Calculated properties

| crystal | symmetry | case | theory | theoretical lowest direct band-gap energy E_dir [eV] | experiment |
|---|---|---|---|---|---|
| HfS8Sn2Zr | Pm, No. 6 | +1% (001) biaxial strain | HSE06+D3(BJ)-ATM | 1.967 | - |
| O2Ti | P3_221, No. 154 | fixed GeO2 cell | TPSS | 3.798 | unstrained O2Ti (anatase, I41/amd): smallest direct gap = 3.98 eV (experiment quoted from earlier work) |
| SiGe | P3m1 | -1.5% uniaxial strain along [1-100], other dimensions held | WC | 0.612 | - |
| 6H-SiC | P63mc | - | GW (G₀W₀@PBE) | 4.051 | SiC (3C, F-43m): smallest direct gap = 6.0 eV (298 K) |
| wurtzite CdSe | P6_3mc, No. 186 | +2% [0001] uniaxial strain | GW (G₀W₀@PBE) | 1.220 | unstrained CdSe (hexagonal, P63mc): band gap = 1.74 eV |
| Sn2S3Se | P21/m | -2.25% biaxial strain in the (001) plane | PBE+D3(BJ) | 0.752 | - |
| BaPbHf2O6 | Pmm2 | +0.8% uniaxial strain along [001] | HSE06@PBE | 5.022 | - |
| GeN2OSi | Cc, No. 9 | under 2 GPa pressure | PBE0 | 6.083 | - |
| delafossite CuO2Y | R-3m, No. 166 | [0001]–[1-100] shear strain: +6.75% | PBEsol | 2.671 | - |
| Ag2GaInS4 | I-4, No. 82 | - | PBE | 0.622 | - |
| Ge3SnTe4 | Cm, No. 8 | +2.4% (001) biaxial strain | PBEsol | 0.277 | - |
| Cd4Se3Te | Cm, No. 8 | [010]–[100] shear strain: +1.12% | HSE06@PBE | 1.045 | - |
| cubic perovskite KO3Ta | - | -3% [111] uniaxial strain | GW (G₀W₀@PBE) | 3.873 | unstrained KO3Ta (Pm-3m): smallest direct gap = 4.35 eV (single crystal, spectroscopic ellipsometry) |
| rock salt OZn | Fm-3m, No. 225 | +1.6% (001) biaxial strain | RPBE | 2.322 | unstrained OZn (P63mc): band gap = 3.37 eV (powder, 10 K, photoluminescence) |
| fluorite O2Zr | - | - | HSE06@PBE | 5.720 | O2Zr (monoclinic, P21/c): smallest direct gap = 5.3 eV (electron energy loss spectroscopy) |
| MgTe | F-43m | - | AM05+SOC | 2.195 | band gap = 3.5 eV (quoted in the Experimental column of Table 1) |